defect stannite ZnGa<sub>2</sub>S<sub>4</sub>(101) surface, film thickness 9.3 Å
functional: HSE06@PBE
calculated E<sub>g</sub> (direct): 3.203 eV

MgS(10-10) surface (P6<sub>3</sub>mc, #186), film thickness 6.9 Å
functional: PBE0@PBE
electron affinity (EA): 2.5 eV

L12 Pd<sub>3</sub>Fe
functional: LDA
near-Fermi-level density of states (DOS, window half-width ≈ 0.2 eV): 0.990 states/eV per atom
mean carrier speed at the Fermi energy: 2.798 10⁵ m/s
spin polarization near E<sub>F</sub>: -46.85 %
maximum site-projected spin moment: 3.310 μB
measured: ordered moment = 2.73 μB (AuCu3 type, for Fe, literature value, atomic order possibly incomplete)

Hf2Mo2SeTe7 (Pm)
functional: rev-vdW-DF2
crystal density: 7.806 g/cc
average distance from each atom to its closest neighbor: 2.752 Å
cell parameter a: 6.356 Å
b-axis lattice constant: 3.663 Å
length of lattice vector c: 13.90 Å
β (conventional cell): 90.20 °

PbGeSSe(010) surface (Pmn2<sub>1</sub>, #31), film thickness 11.5 Å
functional: PBE
surface energy per unit area: 0.1 J m⁻²

TiZrN<sub>2</sub> (P4/mmm, #123), neutral N vacancy defect (Vac<sub>N</sub>) (next to 4 Ti and 2 Zr), 32-atom supercell, elemental reference states
functional: PBEsol
E<sub>form</sub>: 2.8 eV

rucklidgeite (PbBi<sub>2</sub>Te<sub>4</sub>)
functional: optB88-vdW
volume: 37 Å³ per atom

vacancy-ordered double perovskite Cs<sub>2</sub>PtI<sub>6</sub>
functional: PBE0
calculated largest spacing between adjacent energy levels near the Fermi level: 1.927 eV
calculated electronic gap between occupied and empty levels: 1.927 eV
measured: band gap = 1.3 eV (powder, experimental gap)

YNi<sub>2</sub>Si<sub>2</sub> (I4/mmm, #139)
functional: PBEsol
volume: 15 Å³ per atom
measured: volume = 14.97 Å³/atom (diffraction)

Ni<sub>3</sub>Sn(100) surface (Pmmn, #59), film thickness 10.5 Å
functional: LDA
electron work function: 5.1 eV

GeSb<sub>2</sub>SeTe<sub>3</sub> (R3m, #160)
functional: rev-vdW-DF2
cell parameter a: 4.225 Å
length of lattice vector c: 40.41 Å
crystal density: 6.204 g/cc
average distance from each atom to its closest neighbor: 2.936 Å
mean interlayer spacing ⟨d⟩: 13.47 Å

ZrSiC<sub>2</sub>(10-10) surface (P6<sub>3</sub>mc, #186), film thickness 8.6 Å
functional: HSE06@PBE
electron affinity (EA): 2.7 eV

L10 NiFe (P4/mmm), (110) surface, 3.6 Å film
functional: PBE
surface energy per unit area: 2.3 J m⁻²

ScNbO<sub>4</sub> (I-4m2, #119)
functional: HSEsol
calculated band gap E<sub>g</sub>: 3.3 eV
measured: ScNbO4 (monoclinic wolframite-type, P2/c): band gap = 4.8 eV (powder, UV-vis diffuse reflectance)

antifluorite Rb<sub>2</sub>S(111) surface (Fm-3m, #225), film thickness 4.5 Å
functional: r2SCAN
surface energy per unit area: 0.2 J m⁻²

RuSe<sub>2</sub>(001) surface (Pa-3, #205), film thickness 11.9 Å
functional: PBE
electron affinity (EA): 4.5 eV

Hf3ZrMo2N6 (R3), Na substituting for Zr, 1 in 4
functional: PET-MAD-S 1.6 (machine-learned potential)
substitution energy: 1.5 eV

Ga2O3, (100) film, about 12 Å thick, with Al for the outermost Ga
functional: HSE06@PBE
calculated E<sub>g</sub> (direct): 4.561 eV

Cr<sub>2</sub>VAs<sub>2</sub>I<sub>2</sub>(001) surface (C2/m, #12), film thickness 6.1 Å
functional: PBEsol
near-Fermi-level density of states (DOS, window half-width ≈ 0.2 eV): 0.441 states/eV per atom
spin polarization near E<sub>F</sub>: 74.50 %
maximum site-projected spin moment: 2.956 μB

LiF (Fm-3m), (001) surface, 4.0 Å film
functional: PBEsol
electron affinity (EA): 0.8 eV
measured: LiF (Fm-3m): electron affinity = 1 eV (nanostructure, 15 nm nanocrystalline film on Si(001), not epitaxial, (e)

W, film, in (001) orientation,, approx. thickness 14 Å, Ta instead of the outermost W
functional: r2SCAN
near-Fermi-level density of states (DOS, window half-width ≈ 0.2 eV): 0.814 states/eV per atom

PbZnS<sub>2</sub> (R3m, #160), substitutional Br impurity at the S site (Br<sub>S</sub>) (3-fold site), substitution level 1/14
functional: r2SCAN+rVV10
cell parameter a: 3.876 Å
length of lattice vector c: 22.31 Å
mean dopant–neighbour distance over the 3 closest atoms: 2.700 Å
ΔV<sub>atom</sub>/V<sub>atom</sub>: 2.010 %

PdSe<sub>2</sub>O<sub>5</sub> (C2/c, #15)
functional: rVV10
G<sub>VRH</sub>: 18.73 GPa
VRH-averaged elastic modulus E: 46.07 GPa
Poisson's ratio from the Hill-averaged bulk and shear moduli: 0.230

Be<sub>3</sub>CdS<sub>2</sub>Te<sub>2</sub> (R3m, #160), neutral antisite Cd on the Te sublattice (Cd<sub>Te</sub>) (site 1 of 2), 32-atom supercell, elemental reference states
functional: r2SCAN+D3(BJ)
remark: doubtful: it includes the strain energy of another functional's geometry
E<sub>form</sub>: 4.5 eV

NaNCO(11-20) surface (R3m, #160), film thickness 3.5 Å
functional: PBE
electron affinity (EA): 1.6 eV

Si<sub>2</sub>GeSn (P3m1, #156), neutral antisite Si on the Sn sublattice (Si<sub>Sn</sub>), 36-atom supercell, elemental reference states
functional: PBE
E<sub>form</sub>: -0.3 eV

NaVO2 (C2/m), under +1.5% of biaxial strain in the (001) plane ({0001} on the underlying hexagonal axes)
functional: WC
remark: not the ground state
maximum site-projected spin moment: 1.825 μB
measured: unstrained NaVO2 (C2/m): ordered moment = 0.98 μB (powder, for V)

wurtzite ZnSe (P6<sub>3</sub>mc, #186), substitutional Cu impurity at the Zn site (Cu<sub>Zn</sub>), 5.56% Cu doping, +2% biaxial strain in the (0001) plane
functional: PBEsol
remark: doubtful
total spin magnetic moment of the cell: 0.246 μB
maximum site-projected spin moment: 0.073 μB

Ta<sub>2</sub>W<sub>2</sub>Mo(010) surface (Cm, #8), film thickness 4.5 Å
functional: r2SCAN+rVV10
electron work function: 4.7 eV

Li2MgAg3 (P-3m1)
functional: PBEsol
remark: doubtful: it includes the strain energy of another functional's geometry
E<sub>f</sub>: -0.2 eV atom⁻¹

wurtzite SiGe
functional: PBE
volume: 22 Å³ per atom

GeC (P3m1, #156), neutral Ge vacancy defect (Vac<sub>Ge</sub>) (site 4 of 5), supercell size: 30 atoms
functional: HSE06
remark: doubtful
calculated largest spacing between adjacent energy levels near the Fermi level: 0.717 eV
total spin magnetic moment of the cell: 2 μB